compound & space group & system & method & remark & result & observed \\
\hline
C₂₂H₃₂Te₄ & P1̄ & - & SCAN+rVV10 & - & hole eff. mass (directional harmonic avg.) 1.139 m_e & - \\
Ru2NiAl3 & P4/mmm & - & rev-vdW-DF2+SOC & - & average DOS within approximately ±0.2 eV of the Fermi level 0.584 states/eV per atom & - \\
ErKO₂ & R3̄m & uniaxial strain ε = +0.8% along [0001] & r2SCAN & - & theoretical band gap Eg 2.75 eV & - \\
Al₄GaPAs₄ & R3m & shear strain of +1.12% between the [11̄00] and [112̄0] directions & SCAN+rVV10 & - & theoretical lowest direct band-gap energy E_dir 1.652 eV & - \\
Cd₄Pb₆Se₄TeS₅ & Pm & uniaxial strain ε = -3% along [100] & PBEsol & - & strain energy Es 4.364 meV/atom; uniaxial normal stress (compression negative) -1.799 GPa & - \\
In₂Te & Cmcm & under an applied pressure of 4 GPa & HSE06 & - & average DOS within approximately ±0.2 eV of the Fermi level 0.268 states/eV per atom & - \\
Sc₂Te₃ & Fddd & under an applied pressure of 1 GPa & HSE06 & - & lattice parameter a 8.226 Å; lattice parameter b 11.62 Å; c-axis lattice parameter 24.59 Å; density ρ 5.343 g/cm³; average nearest-neighbor distance 2.894 Å; minimum first-shell coordination distance d_min of Sc 2.890 Å & Sc2Te3 (Fddd): a = 8.222, b = 11.629, c = 24.608 Å (298 K, diffraction, on the paper's own axes); Sc2Te3 (hexagonal) at ambient pressure: density 5.29 g/cm³ (298 K) \\
Al₃In₃As₄Sb₂ & Cm & - & HSE06 & - & theoretical band gap Eg 0.64 eV & - \\
Nb3MoC4 & R-3m & - & BEEF-vdW & - & average DOS within approximately ±0.2 eV of the Fermi level 0.418 states/eV per atom & - \\
Mn3CoGa4 & P4/mmm & +2% biaxial strain in the (110) plane & PET-OMat-S (machine-learned potential) & - & strain energy Es 5.452 meV/atom; average in-plane stress (tensile positive) 3.255 GPa & - \\
H₄Hg₂N₂BrCl & Pmm2 & (001) biaxial strain, ε = +2.4% & HSE06 & - & lattice parameter a 4.615 Å; lattice parameter b 7.029 Å; c-axis lattice parameter 5.176 Å; density ρ 5.426 g/cm³; average nearest-neighbor distance 1.526 Å; minimum first-shell coordination distance d_min of H 1.024 Å & - \\
Cu₂MgF₁₂ & P4̄m2 & under an applied pressure of 2 GPa & r2SCAN+rVV10 & doubtful & effective mass of electrons 0.71 m_e & - \\
RhW₂Ti₃ & I4/mmm & ordered I4/mmm structure with 56% unlike-atom pairs & PET-MAD-S 1.6 (machine-learned potential) & - & relative energy E_rel (reference: P4/mmm ordering) 21.89 meV/atom & - \\
CaMgPH & R-3m & +2% biaxial strain in the (0001) plane & TPSS & - & effective mass of electrons 0.49 m_e & - \\
Cu₂Pd₈Fe & C2/m & - & MACE-MPA-0 (machine-learned potential) & - & wavenumber of the lowest-lying optical phonon at the Brillouin zone centre (negative if imaginary) 82.20 cm-1 & - \\
Ag₂Au₅Ni & I4/mmm & - & PBEsol & - & compression modulus 163 GPa & - \\
AuNi₆Pt & P4/mmm & - & EAM (force field) & - & volume 11.9 A^3/atom & - \\
IrSbP & P21/c & +1.6% biaxial strain in the (001) plane, other dimensions held & mBJ & - & effective mass of electrons 0.45 m_e & - \\
AgC₂N₃ & Cmcm & uniaxial strain ε = +1% along [001] & HSE06 & - & theoretical lowest direct band-gap energy E_dir 4.526 eV & - \\
AlB2-type NbB2 & P6/mmm & - & LDA & - & average DOS within approximately ±0.2 eV of the Fermi level 0.345 states/eV per atom; mean magnitude of the group velocity on the Fermi surface 8.169 10⁵ m/s & - \\
Ta2TiMo5 & I4/mmm & - & PET-MAD-S 1.6 (machine-learned potential) & - & wavenumber of the lowest-lying optical phonon at the Brillouin zone centre (negative if imaginary) 118.0 cm-1 & - \\
BAl2P2As & P3m1 & - & PBEsol & - & theoretical band gap Eg 0.90 eV & - \\
VBiBa₂N₄ & P4mm & under an applied pressure of 16 GPa & rSCAN & - & average DOS within approximately ±0.2 eV of the Fermi level 0.193 states/eV per atom & - \\
Ni2Co4Pd & R3m & - & PBEsol & - & density ρ 9.801 g/cm³; average nearest-neighbor distance 2.443 Å; lattice parameter a 2.515 Å; c-axis lattice parameter 42.63 Å; avg. NN distance at the Ni site (12 neighbors) 2.484 Å & - \\
1T-PtTe₂ & - & (0001) biaxial strain, ε = +2% & LDA & - & average DOS within approximately ±0.2 eV of the Fermi level 0.428 states/eV per atom; mean magnitude of the group velocity on the Fermi surface 5.400 10⁵ m/s; strain energy Es 10.04 meV/atom; average in-plane stress (tensile positive) 3.334 GPa & - \\
PdRuHf₂P₂ & P4̄m2 & - & r2SCAN & - & volume 17.6 A^3/atom & - \\
Fe4Co3 & I4/mmm & - & MACE-MPA-0 (machine-learned potential) & - & volume 11.7 A^3/atom & - \\
Zn₄Ni₈Ti₂ScZr & I4/mmm & - & r2SCAN & - & formation energy -0.41 eV per atom & - \\
W₆TaHfS₁₂Se₄ & Imm2 & under an applied pressure of 0.5 GPa & r2SCAN+D3(BJ) & - & volume 18.9 A^3/atom & - \\
C₁₄H₈S₂ & P2₁/c & - & HSE06+D3(BJ) & - & theoretical band gap Eg 3.42 eV & optical gap 3.25 eV (powder, absorption edge in diffuse reflectance) \\
In₆N₂P₃Sb & Pm & - & r2SCAN & - & formation energy -0.10 eV per atom & - \\
GaInNi₂Fe₄ & P4̄m2 & - & PBEsol & - & formation energy -0.05 eV per atom & - \\